When tetragonal CaCdBi (No. 139) is calculated with HSE06, the ΔH$_f$ is -0.55 eV/atom.

When trigonal Sn$_2$PbSi (No. 156) is calculated with r²SCAN+SOC, the ΔH$_f$ is 0.21 eV/atom.

When K2PdH2 (I4/mmm) is calculated with TM, the ΔH$_f$ is -0.20 eV/atom.

We ran SOGGA on rhombohedral ordered In$_{0.125}$Ga$_{0.875}$P (No. 160) (remark: doubtful: it includes the strain energy of another functional's geometry) and found that its ΔH$_f$ is -0.33 eV/atom.

When MgAu6In (P-6m2) is calculated with HSE06, the ΔH$_f$ is -0.27 eV/atom.

We ran vdW-DF2 on monoclinic ordered MgLaAgSi$_{1.5}$Ge$_{0.5}$ (No. 5) and found that its ΔH$_f$ is -0.37 eV/atom.

When tetragonal KGaTe$_2$ (No. 122) is calculated with r²SCAN+SOC, the ΔH$_f$ is -0.81 eV/atom.

Experiment gives Sc2Co (I4/mcm) a formation enthalpy of -80.09 kJ/mol (powder, direct synthesis calorimetry). When Sc2Co (I4/mcm) is calculated with MS-B86bl, the ΔH$_f$ is -0.20 eV/atom.